According to HISS, L21 TiCu$_{2}$Al has a DOS near E$_{F}$ (about ±0.2 eV) of 0.318 states/eV per atom, an average electron speed at the Fermi level of 6.746 10⁵ m/s, a Voigt–Reuss–Hill shear modulus of 69.80 GPa, a Hill-averaged Young's modulus of 180.8 GPa, an elastic stiffness coefficient c$_{11}$ of 193.0 GPa and an elastic stiffness coefficient c$_{12}$ of 123.8 GPa.
According to PBEsol, CuBi$_{2}$PtO$_{6}$ (space group R3) has a DOS near E$_{F}$ (about ±0.2 eV) of 0.468 states/eV per atom, a spin polarization ratio near the Fermi energy of -62.12 % and a maximum spin magnetic moment on a single atom of 0.447 μ_B.
At the r2SCAN level, AgNiIn2 (space group P3m1) (remark: doubtful: the k-mesh, or the interpolation on it, may be too coarse) shows a DOS near E$_{F}$ (about ±0.2 eV) of 0.489 states/eV per atom and an average electron speed at the Fermi level of 6.029 10⁵ m/s.
According to LDA (VWN), Ta$_{2}$WGe$_{2}$ (space group P4/mbm) ((001)-plane biaxial strain: -1.5%) has a DOS near E$_{F}$ (about ±0.2 eV) of 0.541 states/eV per atom.
In the lab, ZrFe2 (Fd-3m) shows an ordered moment of 2.11 μB (for Fe, leaving out a diffuse negative magnetisation, at 4.2 K, by polarised neutron diffraction, on a single crystal). According to r2SCAN, cubic Laves phase ZrFe$_{2}$ (at the lattice parameters of NpFe$_{2}$) (remark: doubtful: a control may not isolate what it is meant to, or may not be quite as described) has a DOS near E$_{F}$ (about ±0.2 eV) of 0.563 states/eV per atom, a spin polarization ratio near the Fermi energy of 3.88 % and a maximum spin magnetic moment on a single atom of 2.361 μ_B.
At the rev-vdW-DF2 level, ReCl6 (space group P-31m) (+1% biaxial strain in the (0001) plane) shows a DOS near E$_{F}$ (about ±0.2 eV) of 0.652 states/eV per atom, a spin polarization ratio near the Fermi energy of 61.75 %, a maximum spin magnetic moment on a single atom of 0.766 μ_B, an energy difference ΔE with respect to the unstrained lattice of 0.129 meV atom⁻¹ and a mean in-plane normal stress in the tension-positive convention of 0.391 GPa.
According to HSE06, WCu8 (space group I4/mmm) (on the lattice of WNi8) has a DOS near E$_{F}$ (about ±0.2 eV) of 0.369 states/eV per atom.
At the r2SCAN level, BaCo$_{2}$Si (space group P6$_{3}$/mmc) ((0001)-plane biaxial strain: -2.4%) shows a DOS near E$_{F}$ (about ±0.2 eV) of 0.399 states/eV per atom, a spin polarization ratio near the Fermi energy of 16.00 % and a maximum spin magnetic moment on a single atom of 1.658 μ_B.
According to SCAN+rVV10, Ca$_{4}$N$_{4}$ClF (space group C2) has a DOS near E$_{F}$ (about ±0.2 eV) of 0.305 states/eV per atom.
According to PBEsol, MoCuAl$_{2}$ (space group P4/mmm) has a DOS near E$_{F}$ (about ±0.2 eV) of 0.665 states/eV per atom and an average electron speed at the Fermi level of 3.156 10⁵ m/s.
According to LAK, Ti$_{2}$V$_{2}$C$_{3}$ (space group R3m) (at a pressure of 12 GPa) (remark: doubtful: the average over energy may be far from the value at the Fermi level itself, and can even change the other way) has a DOS near E$_{F}$ (about ±0.2 eV) of 0.362 states/eV per atom.
At the LDA level, a 2D form of WMo2ReS8 (tungsten molybdenum rhenium sulfide) (ε = +2% along the shortest lattice translation, zero transverse strain) shows a DOS near E$_{F}$ (about ±0.2 eV) of 0.302 states/eV per atom.
According to PBEsol, FeCoPdNi (space group P2/m) ((001)-plane biaxial strain: +0.5%) has a DOS near E$_{F}$ (about ±0.2 eV) of 0.932 states/eV per atom, an average electron speed at the Fermi level of 3.159 10⁵ m/s, a spin polarization ratio near the Fermi energy of -67.86 %, a maximum spin magnetic moment on a single atom of 2.810 μ_B, an energy difference ΔE with respect to the unstrained lattice of 0.744 meV atom⁻¹ and a mean in-plane normal stress in the tension-positive convention of 2.233 GPa.
At the r2SCAN level, HfMn$_{2}$As$_{2}$ (space group I4/mmm) ((110)-plane biaxial strain: -1%) shows a DOS near E$_{F}$ (about ±0.2 eV) of 0.710 states/eV per atom, an energy difference ΔE with respect to the unstrained lattice of 2.075 meV atom⁻¹ and a mean in-plane normal stress in the tension-positive convention of -2.425 GPa.
According to SCAN, Y$_{3}$SnN (space group Pm$\bar{3}$m) (remark: doubtful) has a DOS near E$_{F}$ (about ±0.2 eV) of 0.561 states/eV per atom.
At the MS2 level, SrAuZnAs$_{2}$ (space group I$\bar{4}$m2) shows a DOS near E$_{F}$ (about ±0.2 eV) of 0.334 states/eV per atom.